First-principles data

Within DFT-PBEsol, a neutral In-site vacancy in Heusler Au₂InLu (32-atom supercell) is found to have a DOS near E_F (about ±0.4 eV) of 0.409 states/eV per atom. A Si substitutional on Sb in half-Heusler AgMgSb (1 of 8 replaced) was studied in DFT-PBEsol, where its DOS near E_F (about ±0.4 eV) equals 0.156 states/eV per atom. Within DFT-PBE, a neutral K-site vacancy in KPb₂ in Fd3̄m (24-atom supercell) is found to have a DOS near E_F (about ±0.4 eV) of 0.458 states/eV per atom. Within r2SCAN+rVV10, NiPtSi₂Ti₂ in Pmn2₁ is found to have a DOS near E_F (about ±0.4 eV) of 0.424 states/eV per atom. Within DFT-PBEsol, a Pt substitutional on Rh in B2 AlRh in Pm3̄m (25% Pt doping) is found to have a DOS near E_F (about ±0.4 eV) of 0.438 states/eV per atom. CSnZr₂ MAX phase in P6₃/mmc was studied in DFT-PBEsol, where its DOS near E_F (about ±0.4 eV) equals 0.386 states/eV per atom. Within DFT (LDA), ZrTiN2 in R-3m is found to have a DOS near E_F (about ±0.4 eV) of 0.412 states/eV per atom. Al₂C₄Nb₃Ti₃ in P3m1 was studied in TPSS, where its DOS near E_F (about ±0.4 eV) equals 0.317 states/eV per atom. A P substitutional on S in NbS₂Se₂Sn in P2/m (1 of 8 replaced) was studied in r2SCAN+rVV10, where its DOS near E_F (about ±0.4 eV) equals 0.306 states/eV per atom. A neutral Fe-on-Pd antisite in FePd in R-3m (32-atom cell) was studied in DFT-r2SCAN, where its DOS near E_F (about ±0.4 eV) equals 0.815 states/eV per atom, its spin polarisation of the electronic states near the Fermi level equals -67.15 %, its net spin magnetic moment per cell equals 57.18 Bohr magnetons and its highest spin moment of any atom equals 3.276 Bohr magnetons. Within DFT-PBEsol, a neutral interstitial N atom in Al₂Th₃ in P4/mbm (30-atom supercell) is found to have a DOS near E_F (about ±0.4 eV) of 1.015 states/eV per atom. Ge substituting for Si (site 1 of 4) in NbZrTi2Si4 in Pm (25% Ge) was studied in DFT-r2SCAN, where its DOS near E_F (about ±0.4 eV) equals 0.406 states/eV per atom. A vanadium substitutional on Nb in NbS₂Se₂W in P6̄m2 (1 of 4 replaced) was studied in PBE+D3(BJ), where its DOS near E_F (about ±0.4 eV) equals 0.359 states/eV per atom, its spin polarisation of the electronic states near the Fermi level equals -4.26 %, its net spin magnetic moment per cell equals 1.931 Bohr magnetons and its highest spin moment of any atom equals 0.845 Bohr magnetons. Within DFT-PBE, pyrite PdSe₂ is found to have a DOS near E_F (about ±0.4 eV) of 0.584 states/eV per atom. Within DFT (LDA), IrO₈Ru₃ in P2/m is found to have a DOS near E_F (about ±0.4 eV) of 0.555 states/eV per atom, a shear modulus (VRH average) of 98.06 GPa and a Young's modulus (Voigt–Reuss–Hill average) of 266.2 GPa. A vanadium substitutional on Ta in Ru₃Ta in Pm3̄m (1 of 8 replaced) was studied in DFT-PBEsol, where its DOS near E_F (about ±0.4 eV) equals 1.077 states/eV per atom. Within DFT-r2SCAN, a neutral H interstitial in δ-MoN in P63mc (32-atom cell) is found to have a DOS near E_F (about ±0.4 eV) of 0.373 states/eV per atom. Within optB88-vdW, AlC₂Ti in R3̄m is found to have a DOS near E_F (about ±0.4 eV) of 0.424 states/eV per atom. Within DFT-PBE, Li substituting for Zn in Ag2Zn in I4/mmm (1 in 9) is found to have a DOS near E_F (about ±0.4 eV) of 0.263 states/eV per atom. Within DFT-r2SCAN, GePdPtSi in Cm is found to have a DOS near E_F (about ±0.4 eV) of 0.245 states/eV per atom. Within DFT (LDA), an Au substitutional on Co (site 3 of 5) in Co₂Rh in P6̄m2 (12.5% Au doping) is found to have a DOS near E_F (about ±0.4 eV) of 1.531 states/eV per atom, a spin polarisation of the electronic states near the Fermi level of -12.07 %, a net spin magnetic moment per cell of 10.01 Bohr magnetons and a highest spin moment of any atom of 1.887 Bohr magnetons. When V (Im-3m) is measured, the plasma energy is 5.16 eV (Drude fit by eye to infrared optical constants). bcc V was studied in LDA (VWN), where its DOS near E_F (about ±0.4 eV) equals 1.627 states/eV per atom, its intraband plasma frequency ω_p (isotropic average) equals 8.169 eV and its (ρλ)_avg over directions equals 3.454 10⁻¹⁶ Ω m². A N substitutional on O in rutile-type O₂Ru (1 of 16 replaced) was studied in r2SCAN+rVV10 (remark: doubtful: the average over energy may be far from the value at the Fermi level itself, and can even change the other way), where its DOS near E_F (about ±0.4 eV) equals 0.577 states/eV per atom. Within DFT-PBE, a Si substitutional on In in AuInTe₂ in R3m (25% Si doping) is found to have a DOS near E_F (about ±0.4 eV) of 0.274 states/eV per atom. Within PBE+SOC, Sc substituting for Zr (site 2 of 2) in Zr3MoC4 in C2/m (16.7% Sc) is found to have a DOS near E_F (about ±0.4 eV) of 0.296 states/eV per atom. Ge substituting for Si (next to 2 Mo, 5 Si and 3 W) in W2MoSi6 in Immm (5.56% Ge) was studied in LAK, where its DOS near E_F (about ±0.4 eV) equals 0.095 states/eV per atom. Within DFT-PBEsol, GeSi₃Sn₂ in P3m1 is found to have a DOS near E_F (about ±0.4 eV) of 0.086 states/eV per atom. Within DFT (LDA), As substituting for Si in Ta2Si in I4/mcm (1 in 8) is found to have a DOS near E_F (about ±0.4 eV) of 0.614 states/eV per atom. CN₅Ta₂W₄ in Cm was studied in DFT-PBEsol, where its DOS near E_F (about ±0.4 eV) equals 0.385 states/eV per atom and its enthalpy of mixing ΔH_mix from the Amm2 end members TaW₂N₃ and TaW₂C₃ equals -37.59 meV atom⁻¹. Within DFT-PBE, B₄C₄LaY in P4/m is found to have a DOS near E_F (about ±0.4 eV) of 0.189 states/eV per atom, a shear modulus (VRH average) of 113.6 GPa, a Young's modulus (Voigt–Reuss–Hill average) of 277.9 GPa, a highest zone-center phonon frequency of the computed cell of 1298 cm^-1, a VRH Poisson's ratio of 0.223 and a longitudinal sound speed in the polycrystalline material of 8.137 km s⁻¹. alpha-BMo(110) surface (d_slab = 6.6 Å) was studied in DFT (LDA), where its DOS near E_F (about ±0.4 eV) equals 0.488 states/eV per atom. Within DFT (LDA), CInZr₂ MAX phase is found to have a DOS near E_F (about ±0.4 eV) of 0.335 states/eV per atom.